Task: estimate the DFT-PBEsol result for AuYTe2 (P3m1).
Answer: mass density 7.193 g/cm³, mean distance to the closest neighbouring atom 2.852 Å, cell parameter a 4.648 Å, unit-cell parameter c 6.676 Å and average Y-site bond length (4 nearest neighbors) 2.894 Å

Task: estimate the DFT-PBEsol result for monoclinic Sc<sub>2</sub>Al<sub>3</sub>BN<sub>6</sub> (Cm).
Answer: mass density 3.438 g/cm³, mean distance to the closest neighbouring atom 1.810 Å, cell parameter a 11.39 Å, lattice constant b 3.147 Å, unit-cell parameter c 7.287 Å and lattice angle β of the conventional cell 100.9 degrees

Q: What does PBE+D3(BJ) give for Zn2BiBr (P3m1)?
A: The mass density is 5.708 g/cm³, the mean distance to the closest neighbouring atom is 2.681 Å, the cell parameter a is 4.536 Å, the unit-cell parameter c is 6.853 Å and the average Bi-site bond length (4 nearest neighbors) is 2.638 Å.

Q: What does DFT-PBEsol give for tetragonal NaLaPb<sub>2</sub>O<sub>6</sub> (P4/mmm)?
A: The mass density is 7.471 g/cm³, the mean distance to the closest neighbouring atom is 2.275 Å, the cell parameter a is 4.160 Å, the unit-cell parameter c is 8.636 Å and the average Pb-site bond length (6 nearest neighbors) is 2.140 Å.

Task: estimate the DFT-r2SCAN result for monoclinic zirconium orthosilicate (Cm).
Answer: mass density 2.172 g/cm³, mean distance to the closest neighbouring atom 1.676 Å, cell parameter a 10.10 Å, lattice constant b 5.831 Å, unit-cell parameter c 5.831 Å and lattice angle β of the conventional cell 125.3 degrees
When ZrSiO4 (phase not stated) is measured, the density is 4.6 g/cm³ (tetragonal).

Task: estimate the DFT-PBEsol result for tetragonal CsTlF<sub>2</sub> (P4/mmm).
Answer: mass density 6.552 g/cm³, mean distance to the closest neighbouring atom 2.869 Å, cell parameter a 4.072 Å, unit-cell parameter c 5.737 Å and average Tl-site bond length (6 nearest neighbors) 2.876 Å

Q: What does DFT-PBEsol give for cubic perovskite barium tin oxide (initial space group P4mm)?
A: The mass density is 7.141 g/cm³, the mean distance to the closest neighbouring atom is 2.239 Å, the cell parameter a is 4.135 Å and the closest interatomic contact involving tin is 2.067 Å.
Measurements on it find a density of 7.24 g/cm³ (cubic, 298 K) and a = 4.116 Å (cubic perovskite).

Task: estimate the DFT-PBE result for orthorhombic TaNbC<sub>2</sub> (Imma).
Answer: mass density 11.02 g/cm³, mean distance to the closest neighbouring atom 2.234 Å, cell parameter a 6.331 Å, lattice constant b 8.954 Å and unit-cell parameter c 6.333 Å

Task: estimate the DFT-r2SCAN result for hexagonal Pb<sub>4</sub>SSe<sub>3</sub> (P-6m2).
Answer: mass density 6.485 g/cm³, mean distance to the closest neighbouring atom 2.964 Å, cell parameter a 5.134 Å, unit-cell parameter c 12.32 Å and average Pb-site bond length (4 nearest neighbors) 2.984 Å

Q: What does DFT-PBE give for trigonal YIn<sub>2</sub>N<sub>3</sub> (P-3m1)?
A: The mass density is 7.339 g/cm³, the mean distance to the closest neighbouring atom is 2.386 Å, the cell parameter a is 3.407 Å, the unit-cell parameter c is 8.115 Å and the average In-site bond length (6 nearest neighbors) is 2.385 Å.

Task: estimate the DFT-PBE result for CoPd2Fe (P4/mmm).
Answer: mass density 10.01 g/cm³, mean distance to the closest neighbouring atom 2.677 Å, cell parameter a 3.792 Å, unit-cell parameter c 3.779 Å and average Pd-site bond length (12 nearest neighbors) 2.678 Å

Task: estimate the DFT-PBEsol result for In3GaP4 (Cmmm).
Answer: mass density 5.761 g/cm³, mean distance to the closest neighbouring atom 2.643 Å, cell parameter a 7.635 Å, lattice constant b 10.75 Å, unit-cell parameter c 3.778 Å and average P-site bond length (6 nearest neighbors) 2.688 Å